formula, space group, system, method, remark, result, experiment
LaOs₃Si₂, "P6/mmm, No. 191", -, WC, doubtful, N(E) within ~0.2 eV of EF 0.905 states/eV per atom, -
NiAs-type TiS, -, -, GGA-PBE, -, N(E) within ~0.2 eV of EF 0.562 states/eV per atom, -
Fe₂CoPt₂, "I4mm, No. 107", -, GGA-PBEsol, -, N(E) within ~0.2 eV of EF 0.789 states/eV per atom; DOS spin polarization near EF -48.42 %; largest atomic spin magnetic moment 2.936 μB, -
Hf2Ti3N5, R-3m, -, SCAN, -, N(E) within ~0.2 eV of EF 0.379 states/eV per atom, -
AgMgGa₂Ge₂, "P3m1, No. 156", -, WC, -, N(E) within ~0.2 eV of EF 0.365 states/eV per atom, -
Ca₂FeCoO₆, "Fm3̄m, No. 225", -, r²SCAN, -, N(E) within ~0.2 eV of EF 0.389 states/eV per atom; DOS spin polarization near EF -65.59 %; largest atomic spin magnetic moment 2.951 μB, -
Ta₂VOs, "Fm3̄m, No. 225", -, r²SCAN, -, N(E) within ~0.2 eV of EF 0.607 states/eV per atom; avg. Fermi velocity vF 4.601 10⁵ m/s, -
NaNiO₂, "P6₃/mmc, No. 194", -, GGA-PBE, -, N(E) within ~0.2 eV of EF 0.930 states/eV per atom; largest atomic spin magnetic moment 0.000 μB; DOS spin polarization near EF 94.18 %, "NaNiO2 (monoclinic Jahn-Teller distorted layered structure, C2/m): ordered moment = 1 μB (powder, for Ni, neutron diffraction)"
CoZn, "P6̄m2, No. 187", +2.25% biaxial strain parallel to (0001), WC, -, N(E) within ~0.2 eV of EF 1.148 states/eV per atom; avg. Fermi velocity vF 2.532 10⁵ m/s; DOS spin polarization near EF -62.54 %; largest atomic spin magnetic moment 1.346 μB, -
PdPt₃Te₄, "Cm, No. 8", "+2% biaxial strain in (010), no Poisson relaxation", DFT-LDA, -, "N(E) within ~0.2 eV of EF 0.517 states/eV per atom; strain energy Es 8.446 meV per atom; average in-plane normal stress (+ tensile, − compressive) 2.850 GPa", -
BaNi₂GeSn, "I4mm, No. 107", "uniaxially strained by +3% along [110], zero transverse strain", GGA-PBE, -, N(E) within ~0.2 eV of EF 0.649 states/eV per atom; strain energy Es 4.001 meV per atom; uniaxial stress (tension positive) 2.072 GPa, -
InBi, "Pm3̄m, No. 221", -, GGA-PBEsol, -, N(E) within ~0.2 eV of EF 0.587 states/eV per atom; avg. Fermi velocity vF 11.64 10⁵ m/s; relative total energy (P4/nmm phase taken as zero) 55.31 meV per atom, -
TaHg₃, "Pm3̄m, No. 221", -, r²SCAN, doubtful, N(E) within ~0.2 eV of EF 0.319 states/eV per atom; avg. Fermi velocity vF 6.304 10⁵ m/s, -
WReS₄, "P6̄m2, No. 187", -, DFT-LDA, -, N(E) within ~0.2 eV of EF 0.599 states/eV per atom; DOS spin polarization near EF 6.19 %; largest atomic spin magnetic moment 0.208 μB, -
Au, "Im3̄m, No. 229", -, GGA-PBEsol, -, N(E) within ~0.2 eV of EF 0.281 states/eV per atom; avg. Fermi velocity vF 14.07 10⁵ m/s; elastic constant C11 168.1 GPa; elastic constant C12 178.2 GPa; elastic constant C44 72.51 GPa, -
PbTaTe₃, "P6₃/mmc, No. 194", at 3 GPa, WC, -, N(E) within ~0.2 eV of EF 0.532 states/eV per atom, -
MoVP₂F₂, "P6̄m2, No. 187", -, rev-vdW-DF2, -, N(E) within ~0.2 eV of EF 0.749 states/eV per atom; DOS spin polarization near EF 36.28 %; largest atomic spin magnetic moment 0.450 μB, -
HfNbCr2Al2C2, P3m1, on the lattice of NbMoCr2Al2C2, AM05, -, N(E) within ~0.2 eV of EF 0.469 states/eV per atom, -
CuAlTe₂, "R3̄m, No. 166", -, GGA-PBE, -, N(E) within ~0.2 eV of EF 0.472 states/eV per atom; avg. Fermi velocity vF 5.579 10⁵ m/s, -
HfMoN₂, "P6̄m2, No. 187", -, LAK, -, N(E) within ~0.2 eV of EF 0.385 states/eV per atom; avg. Fermi velocity vF 4.643 10⁵ m/s, -
Ni2InSb, P21, -, r²SCAN, -, N(E) within ~0.2 eV of EF 0.462 states/eV per atom, -
YSc, "P6̄m2, No. 187", [0001] axis strained uniaxially by +1.5%, WC, -, N(E) within ~0.2 eV of EF 1.950 states/eV per atom; avg. Fermi velocity vF 2.527 10⁵ m/s, -
Nb₃V₂CN₄, "Amm2, No. 38", +4.5% biaxial strain parallel to (010), r²SCAN, -, "N(E) within ~0.2 eV of EF 0.410 states/eV per atom; strain energy Es 83.55 meV per atom; average in-plane normal stress (+ tensile, − compressive) 27.99 GPa", -
PtCoO₂ delafossite, -, -, GGA-PBE, doubtful, N(E) within ~0.2 eV of EF 0.150 states/eV per atom, -
NbVC2, R-3m, -, GGA-PBE, -, N(E) within ~0.2 eV of EF 0.450 states/eV per atom; avg. Fermi velocity vF 4.654 10⁵ m/s, -
Pb₂BiNbO₆, "P4/mmm, No. 123", -, revTPSS, -, N(E) within ~0.2 eV of EF 0.201 states/eV per atom, -
Cu₂Ag₅In₃, "Pm, No. 6", at 1.5 GPa, GGA-PBE, -, N(E) within ~0.2 eV of EF 0.327 states/eV per atom, -
CaGeSi, "R3m, No. 160", -, GGA-PBE, -, N(E) within ~0.2 eV of EF 0.192 states/eV per atom; avg. Fermi velocity vF 4.282 10⁵ m/s, -
HfTiW₂Mo₂, "Imm2, No. 44", +2% biaxial strain parallel to (001), TPSS, -, N(E) within ~0.2 eV of EF 0.497 states/eV per atom, -
TaPtSe₂Te₂, "P2/m, No. 10", -, r2SCAN+rVV10, -, N(E) within ~0.2 eV of EF 0.607 states/eV per atom, -
Co₅Ge₂Si₃, "P4/mmm, No. 123", at 8 GPa, GGA-PBEsol, -, N(E) within ~0.2 eV of EF 0.634 states/eV per atom; DOS spin polarization near EF -26.45 %; largest atomic spin magnetic moment 0.507 μB, -
Ti₂VTa₂C₅, "R3̄m, No. 166", +1.5% biaxial strain parallel to (0001), SCAN, "doubtful: the k-mesh, or the interpolation on it, may be too coarse", N(E) within ~0.2 eV of EF 0.349 states/eV per atom, -